Computed values

r2SCAN gives Mn4Fe2Pt2PdNi (I4mm) a volume of 13.9 Å³/atom.

HSE06 gives P substituting for S (site 3 of 3) in W3MoS3Te5 (P1) (1 in 6) (remark: doubtful: it includes the strain energy of another functional's geometry) a substitution energy of 1.35 eV.

PBEsol predicts that a Pd-for-Ni substitution (site 2 of 4) in Pt3Ni4 (R3m) (with 6.25% palladium) has a density of states within about 0.4 eV of the Fermi level of 1.444 states/eV per atom, a spin polarisation near the Fermi level of -51.71 %, a net spin moment of the cell of 13.77 μB and a largest spin moment on one atom of 0.811 μB.

HLE17 predicts that a (110)-oriented surface of NbIrCuAl (F-43m) (8.7 Å thick) has a work function of 4.83 eV.

r2SCAN predicts that a Co-for-Mn substitution in MnPd3Al4 (P4/mmm) (sublattice concentration 1/4) has a density of states within about 0.4 eV of the Fermi level of 0.379 states/eV per atom, a spin polarisation near the Fermi level of -12.56 %, a net spin moment of the cell of 9.839 μB and a largest spin moment on one atom of 3.263 μB.

r2SCAN predicts that a Mo-for-W substitution (next to 4 Ge and 6 Si) in W5Ge4Si6 (I4mm) (with 20% molybdenum) has a lattice constant a of 3.256 Å, a lattice constant c of 39.79 Å, a mean distance from the doped site to its 10 nearest neighbours of 2.649 Å and a change in volume per atom of -0.063 %.

sX-LDA predicts that Fe3S4 (C2/m) has a largest spin moment on one atom of 4.253 μB. In the lab, Fe3S4 (Fd-3m) shows an ordered moment of 3 μB (for Fe, 10 K, neutron powder diffraction).

r2SCAN gives Au4Cu3In (Fmmm) a density of 14.39 g/cm³, a mean distance to the nearest neighbour of 2.707 Å and a mean distance from In to its 12 nearest neighbours of 2.887 Å.

HSE06 predicts that a (100)-oriented surface of Pd2AuAg2In2 (C2/m) (9.1 Å thick) (remark: doubtful: it includes the strain energy of another functional's geometry) has a surface energy of 0.97 J/m2.

PBEsol gives the (11-20) surface of Ir3Zn (P-6m2) (6.8 Å film) a density of states within about 0.2 eV of the Fermi level of 1.372 states/eV per atom.

rVV10 gives a sheet of AsSe2 (C2/m) (number of layers: 3) an electron affinity of 4.32 eV.

DD-RSH-CAM predicts that an As-for-Sb substitution in AgSbO3 (C2/m) (sublattice concentration 1/6) has a theoretical widest gap near the Fermi level of 3.359 eV and a theoretical gap between filled and empty levels of 3.359 eV. In experiments on undoped AgSbO3 (phase not stated), the band gap is 2.58 eV.

BLYP gives a neutral Ba interstitial in BaCaPd10 (Pmmm) (24-atom cell) a density of states within about 0.4 eV of the Fermi level of 0.759 states/eV per atom.

PET-OMat-S (machine-learned potential) predicts that Ta4VC4 (I4/m) has a volume of 11.9 Å³/atom.

HSE06 gives a (11-20)-oriented surface of SrHSBr (P6_3mc) (11.7 Å thick) an electron affinity of 1.78 eV.

HSE06 predicts that a Hg-for-Cd substitution in Mg3CdS4 (P-43m) (sublattice concentration 1/8) (remark: doubtful: it includes the strain energy of another functional's geometry) has a substitution energy of 1.06 eV.

PET-OMat-S+D3(BJ) (machine-learned potential) predicts that Mg2Ga2S2Se3 (P-3m1) has a bulk modulus of 39 GPa.

PBEsol gives Mo2Fe (Fmmm) (remark: doubtful: the cells may differ in a second way, such as a distortion that only some of them made, so their differences needn't come from the stated change) a lattice constant a of 3.527 Å, a lattice constant b of 3.951 Å, a lattice constant c of 11.65 Å, a density of 10.14 g/cm³, a mean distance to the nearest neighbour of 2.497 Å and a mean distance from Mo to its 8 nearest neighbours of 2.611 Å.

HSE12s gives the (11-20) surface of Ti2SnN (R3m) (6.1 Å film) a density of states within about 0.2 eV of the Fermi level of 0.414 states/eV per atom.

WC predicts that Ce4S5O3 (P-43m) has a theoretical band gap of 0.35 eV.

HSE06 predicts that neutral antisite Mn on the Rb sublattice in Rb2Mn3Se4 (Ibam) (36 atoms per supercell) (remark: not the ground state; doubtful: the moment doesn't fit the electron count, so bands are partly filled on this k-mesh) has a theoretical widest gap near the Fermi level of 1.805 eV, a theoretical gap between filled and empty levels of 0.000 eV, a net spin moment of the cell of 64.5 μB and a largest spin moment on one atom of 4.509 μB.

rVV10 gives Hf2TiSe4Te2 (C2/m) (remark: without LO-TO splitting) a top optical phonon of 242 cm-1.

PET-OMat-S (machine-learned potential) predicts that Ca2Mg10AlGa3 (C2) (remark: doubtful: the cell and its end members may not have kept one structure) has an energy of mixing from CaMg5Ga2 and CaMg5Al2 in the Immm structure of 3.864 meV/atom.

TASK predicts that an Au-for-Co substitution (site 1 of 5) in Fe3Co5 (P3m1) (with 20% gold) (remark: doubtful) has a net spin moment of the cell of 16.48 μB.